## Ba2Sn3O8 [C2/m]
DFT-HSE06 results
remark: or more
smallest HSE06 direct gap between the first and second conduction bands near the band edge: 3 eV

## (1 1 0) ThNiSi surface [I41md], spin polarisation off
DFT-r2SCAN results
specific surface energy: 1.56 J m-2

## ScTaN2 [P4/mmm], neutral vacant nitrogen site (VN), N-rich growth conditions
DFT-r2SCAN results
formation enthalpy: 2.36 eV

## ilmenite-type LiNbO3, zinc interstitial (Zn_{i})
DFT-r2SCAN results
remark: with one Li atom pushed out of its site
V(host + one Zn atom) − V(host): 13.2 Å³

## Zn3WN4 [Pmn21]
DFT-r2SCAN results
density: 7.43 g/cm3
signed distance to the hull of all other phases (positive above): -188 meV/atom
cohesive energy of the solid: 4.36 eV atom⁻¹

## TbAsTe [Pnma]
DFT-r2SCAN results
formation energy: -1.35 eV atom⁻¹

## Co3NiSi8 [Pm-3m]
DFT-r2SCAN results
density: 5.06 g/cm3
signed distance to the hull of all other phases (positive above): -10 meV/atom
cohesive energy of the solid: 5.10 eV atom⁻¹
DOS at E_F: 0.26 per eV per atom

## (0 0 1) YCo2Si2 surface [I4/mmm], spin polarisation off
DFT-r2SCAN results
WF: 2.71 eV

## Fe5Al3 [Im-3m]
DFT-r2SCAN results
max. atomic moment: 2.77 μB
μ_0M: 1.41 T
absolute DOS spin polarization at E_F: 50 %
energy gain of the FM state over the most stable alternative spin configuration: 23 meV per magnetic atom

## Ca2Hg7 [P-3m1]
DFT-r2SCAN results
computed bandgap: 0.00 eV

## As2Te3 [P21/c]
r2SCAN+rVV10 results
bulk modulus: 20 GPa
measured: As2Te3 (C2/m): bulk modulus 24 GPa (powder, high-pressure X-ray diffraction)

## LuSc15In32O72 [P3]
DFT-HSE06 results
computed bandgap: 3.98 eV

## LuZn15Ge16P32 [I-4]
DFT-r2SCAN results
V/N: 20.2 Å³ per atom

## TiTaSi [Fddd], oxygen interstitial (O_{i})
DFT-r2SCAN results
O binding energy (one added atom): 2.93 eV
V(host + one O atom) − V(host): 7.8 Å³
change in the cell's net magnetic moment due to a single oxygen interstitial: 0.00 μB

## (2 1 3) Cr5B3 surface [I4/mcm]
the study of adsorption in HSE06+D4 (starting from r2SCAN's structures) results
ΔE_ads of H (HSE06-D4): -1.22 eV

## MgNbFe4 [F-43m]
DFT-PBEsol results
shear modulus of elasticity: 97 GPa
Young's modulus (Y): 248 GPa

## BaGa2SiSe6 [P1]
DFT-r2SCAN results
density: 4.80 g/cm3
signed distance to the hull of all other phases (positive above): 2 meV/atom
cohesive energy of the solid: 3.81 eV atom⁻¹
measured: BaGa2SiSe6 (trigonal, R3): density 4.984 g/cm³ (calculated from X-ray cell)

## LaTeCl [Pnma]
r2SCAN+rVV10 results
shear modulus of elasticity: 31 GPa
Young's modulus (Y): 80 GPa

## Sr2CaWO6 [I4/m], (110) surface
DFT-r2SCAN results
remark: from the mean of two faces 0.9 eV apart; the crystal distorts in a learned potential
semilocal EA: 2.02 eV
semi-local DFT ionization potential (IP): 5.57 eV

## CrBe7Sn8Sb16 [I-4]
DFT-r2SCAN results
V/N: 28.7 Å³ per atom

## Mg3V2O8 [Cmce]
DFT-r2SCAN results
density: 3.52 g/cm3
signed distance to the hull of all other phases (positive above): -28 meV/atom
cohesive energy of the solid: 5.70 eV atom⁻¹
measured: density 3.473 g/cm³ (orthorhombic, calculated from unit cell, X-ray)

## Zr5Ge2Bi2 [Cmce]
DFT-r2SCAN results
shear modulus of elasticity: 35 GPa
Young's modulus (Y): 96 GPa

## LiSn4Se5 [I4/m]
DFT-r2SCAN results
formation energy: -0.57 eV atom⁻¹

## MnAuSn [F-43m], double counting: fixed, kelvin: 600
r2SCAN+DMFT at 600 K with a fixed double counting results
magnetic-ion share of the DMFT DOS at the gap edge where that share is smaller (0 if gapless or if a wide band sets the gap): 0.00 %